compound, space group, system, functional, remark, result, experiment
C14 ZrAl2, -, -, "PBEsol, at 300 K with vibrations", -, volume at 300 K with vibrations by PBEsol 17.51 Å³ per atom, -
cubic CsClO4, F-43m, -, r²SCAN, -, volume 23.9 Å³/atom, volume 21.01 Å³/atom (diffraction)
rhombohedral CuMnCl3, R-3, -, r²SCAN+U+rVV10, -, density 3.58 g/cm³; energy above competing phases 18 meV/atom, -
orthorhombic Y2O2(CO3), Cmcm, -, r²SCAN, -, density 4.62 g/cm³; cohesive energy 6.82 eV/atom, -
monoclinic Cs3Ag2AuSb2, C2/m, -, r²SCAN, -, magnetic moment 0.00 μB/atom, -
cubic Li2Ir6B, Fm-3m, -, r²SCAN, -, density 16.28 g/cm³; energy above competing phases 194 meV/atom; cohesive energy 5.87 eV/atom; states at Fermi level 0.65 per eV per atom, -
tetragonal LaSF, P4/nmm, -, HSE06, -, calculated least direct gap 2.41 eV, optical gap 2.8 eV (at an unstated temperature)
tetragonal Fe3Co4Ga, P4/mmm, -, r²SCAN, -, density 8.56 g/cm³; energy above competing phases 1 meV/atom; cohesive energy 4.71 eV/atom; states at Fermi level 0.17 per eV per atom, -
gamma-SrRh2As2, -, -, r²SCAN, -, shear modulus 32 GPa; Young's modulus 84 GPa, -
hexagonal SiP, P63/mmc, -, r²SCAN+rVV10, -, magnetic moment 0.00 μB/atom, -
orthorhombic LiLaSiO4, Pna21, -, HSE06, -, calculated least direct gap 6.43 eV, -
NaRuO2, R-3m, -, r²SCAN+rVV10, the magnetic order is undecided, magnetic moment 0.25 μB/atom, -
α-MoCl3, -, -, r²SCAN+D4, -, formation energy -1.25 eV/atom, "formation enthalpy -403.3 kJ/mol (α, 298.15 K)"
M'-EuTaO4, -, -, r²SCAN, -, bulk modulus 152 GPa, -
cubic Si3As4, P-43m, -, r²SCAN, -, density 4.22 g/cm³; cohesive energy 3.69 eV/atom, -
monoclinic Rb2ZnSiO4, Pc, -, PBE, -, density 4.20 g/cm³; energy above competing phases -1 meV/atom; cohesive energy 4.53 eV/atom, -
rhombohedral V8AlSn, R-3m, -, PBE, -, volume 14.4 Å³/atom, -
Rh3CuBe2, P4/mmm, -, r²SCAN, -, shear modulus 95 GPa; Young's modulus 248 GPa, -
ScOBr, Pmmn, -, rev-vdW-DF2, -, volume 20.3 Å³/atom, "volume 20.36 Å³/atom (293 K, diffraction)"
triclinic CuCrF6, P-1, -, HSE06, -, volume 12.9 Å³/atom, -
tetragonal Rb4Co3O8, P-4, -, r²SCAN+U, the magnetic order is undecided, magnetic moment 0.00 μB/atom, -
NiBeB, Pnma, -, r²SCAN, -, volume 7.7 Å³/atom, -
cubic Rb2HgS2, Pa-3, -, r²SCAN+rVV10, -, density 3.68 g/cm³; cohesive energy 2.63 eV/atom, -
monoclinic Bi2InSe4I, C2/m, -, HSEsol, -, volume 28.9 Å³/atom, -
tetragonal K2NaMnF6, I4/mmm, -, PBE0, -, band gap by PBE0 4.34 eV, -
Sc2ZnSi2, P4/mbm, -, r²SCAN, -, bulk modulus 102 GPa, -
monoclinic BaGaH4, C2/m, -, HSE06, -, magnetic moment 0.00 μB/atom, -
monoclinic C2H7N, P21/c, -, r²SCAN+rVV10, -, magnetic moment 0.00 μB/atom, -
tetragonal LiAlS2, P41212, -, r²SCANh, -, calculated least direct gap 5.16 eV; density 1.99 g/cm³; energy above competing phases 31 meV/atom, -
orthorhombic TiO2, Pmmn, spin polarisation off, r²SCAN, -, volume 11.5 Å³/atom, "TiO2 (P42/mnm): volume 10.39 Å³/atom (300 K, diffraction)"
tetragonal KNaAl2S4, I-4, -, HSEsol, -, calculated band gap 4.54 eV, -
monoclinic NaAl(SO4)2, C2, -, HSE06, -, calculated band gap 7.35 eV, -